Q: What does PBE+D3(BJ) give for Si2N2O (disilicon dinitride oxide) (Cmc21) (remark: doubtful: it includes the strain energy of another functional's geometry)?
A: The ΔEf is -1.71 eV atom⁻¹.
Measurements on it find a formation enthalpy of -925 kJ/mol, or -1.917 eV/atom (sinoite, 298.15 K).

Task: estimate the rSCAN result for Cl6CsRbScTl (F-43m) (remark: doubtful: it includes the strain energy of another functional's geometry).
Answer: ΔEf -2.14 eV atom⁻¹

Task: estimate the LDA result for alpha-cristobalite-like carbon dioxide (P41212) (remark: doubtful: it includes the strain energy of another functional's geometry).
Answer: ΔEf -1.21 eV atom⁻¹

Task: estimate the rSCAN result for AsNb4P3 (C2) (remark: doubtful: it includes the strain energy of another functional's geometry).
Answer: ΔEf -1.05 eV atom⁻¹

Q: What does MACE-MPA-0+D3(BJ) (machine-learned potential) give for AlAs4Ga3In2Sb2 (Cm)?
A: The ΔEf is -0.20 eV atom⁻¹.

Task: estimate the PBE result for MgCdZnS3 (Cmc21).
Answer: ΔEf -0.94 eV atom⁻¹

Q: What does r2SCAN give for TiO2 (titanium(IV) oxide) (Pnma) (remark: doubtful: it includes the strain energy of another functional's geometry)?
A: The ΔEf is -3.27 eV atom⁻¹.
As measured, TiO2 (phase not stated) has a formation enthalpy of -939.7 kJ/mol (298.15 K).

Task: estimate the WC result for CoFe2Mn2 (C2/m) (remark: doubtful: it includes the strain energy of another functional's geometry).
Answer: ΔEf 0.09 eV atom⁻¹

Task: estimate the PBEsol result for Al8As2P3Sb3 (Pm).
Answer: ΔEf -0.31 eV atom⁻¹

Task: estimate the revPBE result for Li2NbO6Ta (R3).
Answer: ΔEf -2.59 eV atom⁻¹

Q: What does PET-MAD-S 1.6 (machine-learned potential) give for AlInMg5 (C2/m)?
A: The ΔEf is -0.06 eV atom⁻¹.

Q: What does LDA give for AlAs2In2Sb (P3m1)?
A: The ΔEf is -0.21 eV atom⁻¹.

Q: What does PBE give for CdMg3S8Zn4 (Pm) (remark: doubtful: it includes the strain energy of another functional's geometry)?
A: The ΔEf is -0.98 eV atom⁻¹.

Task: estimate the r2SCAN result for GeSiTh2 (Pmc21).
Answer: ΔEf -0.76 eV atom⁻¹

Q: What does LAK give for a sheet of GeBi2SeTe3 (R3m) (1 layer) (remark: doubtful: it includes the strain energy of another functional's geometry)?
A: The ΔEf is -0.11 eV atom⁻¹.

Q: What does MACE-MPA-0+D3(BJ) (machine-learned potential) give for HfTiO4 (hafnium titanate) (P21/m) (remark: doubtful)?
A: The ΔEf is -3.36 eV atom⁻¹.
Experimentally, HfTiO4 (orthorhombic alpha-PbO2 type, disordered, Pbcn) has a formation enthalpy of -2034 kJ/mol (powder, 298 K, oxide-melt solution calorimetry with tabulated oxide enthalpies).